DFT results

When InGa2AlAs4 [No. 115] is calculated with PBEsol, the density is 5.010 g/cm³, the mean distance to the nearest neighbour is 2.482 Å, the lattice constant a is 4.081 Å, the lattice constant c is 11.56 Å and the mean distance from the As site to its 4 nearest neighbours is 2.502 Å.

When YGa6 [Pm-3m] is calculated with r2SCAN, the density is 4.226 g/cm³, the mean distance to the nearest neighbour is 2.559 Å, the lattice constant a is 5.841 Å and the mean distance from the Ga site to its 5 nearest neighbours is 2.474 Å.

We ran PBEsol on normal spinel magnesium aluminate and found that its density is 3.542 g/cm³, its mean distance to the nearest neighbour is 1.928 Å, its lattice constant a is 8.111 Å and its mean distance from the Mg site to its 4 nearest neighbours is 1.945 Å. In the lab, it shows a density of 3.6 g/cm³ and a = 8.09 Å.

We ran PBEsol on wurtzite gallium phosphide [No. 186] and found that its density is 4.158 g/cm³, its mean distance to the nearest neighbour is 2.352 Å, its lattice constant a is 3.833 Å, its lattice constant c is 6.320 Å and its mean distance from the Ga site to its 4 nearest neighbours is 2.355 Å. As measured, GaP (P63mc) has a = 3.839, c = 6.34 Å (nanostructure, powder X-ray diffraction). As measured, GaP (zincblende, F-43m) has a density of 4.13 g/cm³ (300 K).

When zinc-blende cadmium sulfide [No. 216] (-3.6% biaxial strain in the (001) plane) is calculated with PBEsol, the density is 4.949 g/cm³, the mean distance to the nearest neighbour is 2.510 Å, the shortest distance from S to its first shell of neighbours is 2.510 Å, the longest distance from S to its first shell of neighbours is 2.510 Å and the strain normal to the (001) plane is 5.052 %. Experiment gives unstrained CdS (cubic, F-43m) a density of 4.82 g/cm³.

We ran PBEsol on Na2ICl [No. 123] and found that its density is 3.071 g/cm³, its mean distance to the nearest neighbour is 3.030 Å, its mean distance from Cl to its 6 nearest neighbours is 3.042 Å and its mean distance from I to its 6 nearest neighbours is 3.042 Å.

We ran PBEsol on B2 nickel monoaluminide and found that its density is 6.069 g/cm³, its mean distance to the nearest neighbour is 2.478 Å, its lattice constant a is 2.862 Å and its mean distance from the Ni site to its 8 nearest neighbours is 2.478 Å. Experiment gives it a density of 5.86 g/cm³ and a = 2.887 Å (298 K).

When HfAu2Al [No. 225] is calculated with PBEsol, the density is 14.29 g/cm³, the mean distance to the nearest neighbour is 2.828 Å, the lattice constant a is 6.532 Å and the mean distance from the Hf site to its 8 nearest neighbours is 2.828 Å. As measured, it has a = 6.55 Å (Cu2AlMn type, from two-phase alloy of this nominal composition, X-ray powder diffraction).